Simulation summary

Task: estimate the r²SCAN result for Hf6SnBAs (P-6).
Answer: total magnetic moment per atom 0.00 μB/atom

Task: estimate the GGA-PBE result for matlockite-type barium fluoride bromide.
Answer: total magnetic moment per atom 0.00 μB/atom

Q: What does GGA-PBE give for TmPd2Sb (Fm-3m) (remark: 4f moments left out)?
A: The total magnetic moment per atom is 0.00 μB/atom.

Q: What does r²SCAN+D4 give for C₂NS₂Br₃ (#2)?
A: The total magnetic moment per atom is 0.00 μB/atom.

Q: What does r²SCAN give for KIOF₄ (#85)?
A: The total magnetic moment per atom is 0.00 μB/atom.

Q: What does r²SCAN give for PtK₂I₂F₂ (#71)?
A: The total magnetic moment per atom is 0.00 μB/atom.

Q: What does r²SCAN+U give for Pb₃Ni₂O₁₂P₂ (#12) (remark: the magnetic order is undecided)?
A: The total magnetic moment per atom is 0.00 μB/atom.

Q: What does r²SCAN give for half-Heusler RhScTe?
A: The total magnetic moment per atom is 0.00 μB/atom.

Task: estimate the GGA-PBE result for Eu2CuBe3Ge4 (P-4m2).
Answer: total magnetic moment per atom 1.37 μB/atom

Task: estimate the r²SCAN result for pyrophanite (manganese(II) titanate) (#148).
Answer: total magnetic moment per atom 0.00 μB/atom

Q: What does r²SCAN+rVV10 give for Sc₃Li₃Te₂O₁₂ (#146)?
A: The total magnetic moment per atom is 0.00 μB/atom.

In experiments on Fe2LuO4 (charge-ordered layered rhombohedral-derived, R-3m), the saturation moment per atom is 0.4143 μB (magnetisation).
Task: estimate the r²SCAN+U result for Fe₂LuO₄ (#8).
Answer: total magnetic moment per atom 0.07 μB/atom

Task: estimate the r²SCAN+rVV10 result for CsMnC₃N₃ (#139).
Answer: total magnetic moment per atom 0.00 μB/atom

Q: What does r²SCAN give for Li₇SbSi₂O₁₀ (#12)?
A: The total magnetic moment per atom is 0.00 μB/atom.

Q: What does r²SCAN give for WYSr₂O₆ (#14)?
A: The total magnetic moment per atom is 0.00 μB/atom.

Task: estimate the r²SCAN+rVV10 result for Ca2Si (Fm-3m).
Answer: total magnetic moment per atom 0.00 μB/atom

In the lab, VBO3 (R-3c) shows a net moment of 0.362 μB/atom (from static magnetisation).
Task: estimate the r²SCAN+U result for calcite-type vanadium borate (#167).
Answer: total magnetic moment per atom 0.40 μB/atom

Task: estimate the GGA-PBE result for ThTe (thorium monotelluride) (#62).
Answer: total magnetic moment per atom 0.00 μB/atom

Q: What does r²SCAN give for ZrCuCl₆ (#5)?
A: The total magnetic moment per atom is 0.00 μB/atom.

Q: What does r²SCAN give for CaH₃N (#14)?
A: The total magnetic moment per atom is 0.00 μB/atom.

Q: What does r²SCAN+rVV10 give for ZrBr (zirconium monobromide) (#166)?
A: The total magnetic moment per atom is 0.00 μB/atom.

Q: What does r²SCANh give for TiZrBa₂O₆ (#225)?
A: The total magnetic moment per atom is 0.00 μB/atom.

Task: estimate the r²SCAN+rVV10 result for Hg4CdO5 (C2).
Answer: total magnetic moment per atom 0.00 μB/atom

Q: What does r²SCAN+U give for VO (Pbcm)?
A: The total magnetic moment per atom is 0.00 μB/atom.

Task: estimate the r²SCAN result for RuLiO₂ (#58) (remark: the magnetic order is undecided).
Answer: total magnetic moment per atom 0.04 μB/atom

Q: What does r²SCAN give for ScMn6Ge6 (P6/mmm)?
A: The total magnetic moment per atom is 0.00 μB/atom.

Q: What does r²SCAN+rVV10 give for Hg₂O (mercurous oxide) (#20)?
A: The total magnetic moment per atom is 0.00 μB/atom.

Task: estimate the r²SCAN result for ZnMoO₄ (zinc molybdate) (#152).
Answer: total magnetic moment per atom 0.00 μB/atom

Q: What does r²SCAN+rVV10 give for Be₃O₂F₂ (#26)?
A: The total magnetic moment per atom is 0.00 μB/atom.

Task: estimate the HSEsol result for AuKS (#63).
Answer: total magnetic moment per atom 0.00 μB/atom

Task: estimate the r²SCAN+U+rVV10 result for FeBiTlO₃Br (#129).
Answer: total magnetic moment per atom 0.00 μB/atom

Q: What does r²SCAN give for Mn₇Cu₄O₁₆ (#10)?
A: The total magnetic moment per atom is 0.78 μB/atom.